crystal & space group & system & theory & remark & result & measured \\
\hline
Ag$_2$Ga$_2$TeS$_3$ & C2 & - & HSE12s & - & computed lowest direct band-gap energy E$_{dir}$ 2.043 eV & - \\
Ca$_2$HfZrSbP$_3$ & Pm & P = 2 GPa & SCAN+rVV10 & - & average volume per atom 21.9 Å^3/atom & - \\
KNaZn$_3$O$_4$ & Cm & - & DFT (PBEsol) & without LO-TO splitting & maximum zone-center phonon frequency (no LO-TO splitting) 630 cm⁻¹ & - \\
BeCdPb$_2$Bi$_4$ & I$\bar{4}$ & - & r2SCAN meta-GGA & - & lowest optical phonon frequency at Γ (imaginary shown as negative) 24.12 cm⁻¹ & - \\
Cu$_2$HgGeTe$_2$SSe & Cm & +1.2% uniaxial deformation along [001] & r2SCAN meta-GGA & - & a 8.370 Å; lattice parameter b 8.398 Å; unit-cell parameter c 7.116 Å; mass density 6.328 g/cm3; average nearest-neighbor distance ⟨d$_{NN}$⟩ 2.432 Å; smallest first-neighbour distance of germanium 2.294 Å & - \\
KIrS$_2$ & P$\bar{3}$m1 & - & DFT (PBEsol) & - & B$_0$ 78 GPa & - \\
ScRh$_2$NiB & P4/mmm & - & r2SCAN meta-GGA & - & lowest optical phonon frequency at Γ (imaginary shown as negative) 102.8 cm⁻¹ & - \\
RhAl & R$\bar{3}$m & - & r2SCAN meta-GGA & - & C$_{33}$ 379.7 GPa; C$_{44}$ 115.4 GPa; Poisson's ratio (Voigt–Reuss–Hill average) 0.269; isotropic aggregate V$_P$ 6.767 km s⁻¹; polycrystalline transverse sound velocity 3.804 km s⁻¹; Debye temperature from elastic constants 533.2 K & - \\
YGaSe$_3$ & P3m1 & - & mBEEF & - & directional harmonic mean hole mass ⟨1/m$_h$*⟩⁻¹ 0.599 m0 & - \\
BaAuCuZn & R3m & - & SevenNet-l3i5 (machine-learned potential) & - & average volume per atom 25.0 Å^3/atom & - \\
MgHfGa$_2$ & P4/mmm & - & DFT (PBEsol) & - & average volume per atom 17.2 Å^3/atom & - \\
WAl & P4/nmm & - & r2SCAN meta-GGA & - & mass density 11.41 g/cm3; average nearest-neighbor distance ⟨d$_{NN}$⟩ 2.692 Å; a 3.246 Å; unit-cell parameter c 5.826 Å; average distance from the Al site to its 14 nearest neighbors 2.903 Å & - \\
Ga$_6$As$_5$N & P31m & - & DFT (PBEsol) & - & B$_0$ 80 GPa & - \\
CdHf3N4 & Pm-3m & - & HSE12s & - & B$_0$ 262 GPa & - \\
La$_2$CoSn & R3m & - & vdW-DF & - & density of states within about 0.2 eV of the Fermi energy 1.058 states/eV per atom; average Fermi velocity 1.898 10⁵ m/s & - \\
Au$_2$AgGa & R$\bar{3}$m & - & BEEF-vdW & - & density of states within about 0.2 eV of the Fermi energy 0.334 states/eV per atom; average Fermi velocity 9.718 10⁵ m/s & - \\
Ba2TiPbO6 & Fm-3m & - & mBEEF & - & computed lowest direct band-gap energy E$_{dir}$ 1.725 eV & - \\
MgHg$_2$O$_3$ & Pmm2 & - & HSE06 hybrid DFT & - & computed E$_{gap}$ 0.89 eV & - \\
AlInF4 & C2/c & - & DFT (PBEsol) & - & average volume per atom 13.5 Å^3/atom & - \\
Fr$_2$GeCl$_4$ & I4/mmm & - & DFT (PBEsol) & - & Debye temperature from elastic constants 139.9 K & - \\
BaAu$_2$HfSe$_3$S & P1 & - & DFT (PBEsol) & - & ε(0) 15.2 & - \\
Ti$_6$AlSb$_2$ & P$\bar{6}$2m & - & r2SCAN meta-GGA & - & enthalpy of formation -0.48 eV per atom & - \\
Ba2AuCu & R3m & -2.4% uniaxial strain along [1-100] & r2SCAN meta-GGA & without LO-TO splitting & maximum zone-center phonon frequency (no LO-TO splitting) 144 cm⁻¹ & - \\
In6PSb5 & C222 & - & DFT (PBEsol) & - & average volume per atom 32.9 Å^3/atom & - \\
ZnSc$_2$GeO$_6$ & P$\bar{3}$m1 & - & BEEF-vdW & without LO-TO splitting & maximum zone-center phonon frequency (no LO-TO splitting) 697 cm⁻¹ & - \\
BaSrPdZn & R3m & in the BaSrPdAl lattice & DFT (PBEsol) & - & e-ph resistivity at room temperature (I ∥ ab) 31.39 μΩ·cm; ρ$_{ph}$(300 K) along c 28.86 μΩ·cm; λ$_{ep}$ 0.170; electron mean free path λ (300 K) 11.94 nm & - \\
MgScAu$_2$Si$_2$ & P$\bar{6}$m2 & - & DFT-LDA & - & enthalpy of formation -0.68 eV per atom & - \\
Sr$_2$Hg$_4$AlInSi$_2$ & C2 & - & DFT-LDA & - & computed E$_{gap}$ 0.00 eV & - \\
Sr$_2$Sn & Fm$\bar{3}$m & P = 8 GPa & r2SCAN meta-GGA & - & average volume per atom 35.1 Å^3/atom & Sr2Sn (Pnma) at ambient pressure: volume = 37.95 Å³/atom (diffraction) \\
Cd2Ni3Si & R-3m & - & HISS & - & average volume per atom 13.5 Å^3/atom & - \\
GaAlN$_2$ & R3m & P = 6 GPa & r2SCAN meta-GGA & - & volumetric change -2.759 % & - \\
PbCdSnS3 & P3m1 & - & vdW-DF-cx & doubtful: it includes the strain energy of another functional's geometry & enthalpy of formation -0.75 eV per atom & - \\